First-principles data

Task: estimate the SevenNet-0 (machine-learned potential) result for the Pd-Fe-Co-Ni compound PdFeCoNi (Pmmm, orthorhombic).
Answer: volume 12 Å³/atom

As measured, Cr2Se3 (R-3) has a volume of 19.49 Å³/atom (diffraction).
Q: What does SevenNet-0 (machine-learned potential) give for dichromium triselenide (R-3, rhombohedral)?
A: The volume is 20 Å³/atom.

As measured, unstrained AuAl2 (Fm-3m) has a volume of 18.00 Å³/atom (diffraction).
Q: What does PET-OMAD-S (machine-learned potential) give for purple plague (AuAl2) (Fm-3m, cubic) (+0.5% uniaxial strain along [111])?
A: The volume is 18 Å³/atom.

Task: estimate the PET-OMAD-S (machine-learned potential) result for Sr2Zr2P3Cl3 (Amm2, orthorhombic).
Answer: volume 24 Å³/atom

Task: estimate the DFT-PBEsol result for the Rb-Au-Ga compound RbAu4Ga6 (P-6m2, hexagonal).
Answer: volume 19 Å³/atom

Task: estimate the DFT-PBE result for Ti4GaC2Bi (P-6m2, hexagonal) (-0.75% uniaxial strain along [0001]).
Answer: volume 15 Å³/atom

Q: What does PET-MAD-S 1.6 (machine-learned potential) give for Sc2In3AlN6 (scandium indium aluminum nitride) (Pmm2, orthorhombic) (at 8 GPa)?
A: The volume is 11 Å³/atom.

Task: estimate the PET-MAD-S 1.6+D3(BJ) (machine-learned potential) result for Ca2Mg4SbBi3 (Cm, monoclinic).
Answer: volume 29 Å³/atom

Task: estimate the PET-MAD-S 1.6 (machine-learned potential) result for Zr3N2 (zirconium nitride) (R-3m, rhombohedral).
Answer: volume 15 Å³/atom

Experiment gives ZrSi (Cmcm) a volume of 17.49 Å³/atom (diffraction).
Q: What does PW91 give for ZrSi (Fm-3m)?
A: The volume is 20 Å³/atom.

Q: What does SevenNet-l3i5 (machine-learned potential) give for Cd2Sn2S3Te (Pmmm) (at 3 GPa)?
A: The volume is 23 Å³/atom.

Q: What does DFT-PBEsol give for MgPb2Se2Te (Imm2, orthorhombic)?
A: The volume is 28 Å³/atom.

Task: estimate the PW91 result for RbKCl2 (rubidium potassium chloride) (P4/mmm, tetragonal) (+0.5% uniaxial strain along [100]).
Answer: volume 35 Å³/atom

Measurements on unstrained BiSBr (Pnma) find a volume of 26.00 Å³/atom (diffraction).
Task: estimate the PBE+D3(BJ) result for demicheleite-(Br) (bismuth sulfide bromide) (-2% biaxial strain in the (010) plane).
Answer: volume 26 Å³/atom

Q: What does DFT-PBEsol give for InGaAl2Sb4 (indium gallium aluminum antimonide) (P3m1, trigonal) (-1% biaxial strain in the (0001) plane)?
A: The volume is 30 Å³/atom.

Q: What does DFT (LDA) give for zirconium ditelluride (P-3m1, trigonal)?
A: The volume is 28 Å³/atom.

Q: What does DFT (LDA) give for Ag2CuSn (P21/m) (+1.5% biaxial strain in the (100) plane)?
A: The volume is 16 Å³/atom.

Q: What does SevenNet-0 (machine-learned potential) give for Sr6SiGeO2 (Pmma, orthorhombic) (+2.4% biaxial strain in the (001) plane)?
A: The volume is 27 Å³/atom.

Task: estimate the r2SCAN+D4 result for CsCaH3 (Pm-3m) (+1% biaxial strain in the (111) plane).
Answer: volume 20 Å³/atom

Task: estimate the r2SCAN+D3(BJ)-ATM result for Hf3N4 (I-43d).
Answer: volume 15 Å³/atom

Q: What does PET-OMat-S (machine-learned potential) give for NaN3 (C2/m) (at 6 GPa)?
A: The volume is 12 Å³/atom.

Task: estimate the PET-OMAD-S (machine-learned potential) result for ZnInPS (R3m, rhombohedral).
Answer: volume 23 Å³/atom

Q: What does DFT-r2SCAN give for MgCd2Zn3O6 (magnesium cadmium zinc oxide) (Cm, monoclinic) (at 5 GPa)?
A: The volume is 13 Å³/atom.

As measured, InN (P63mc) has a volume of 15.39 Å³/atom (diffraction).
Task: estimate the DFT-PBE result for w-indium(III) nitride.
Answer: volume 16 Å³/atom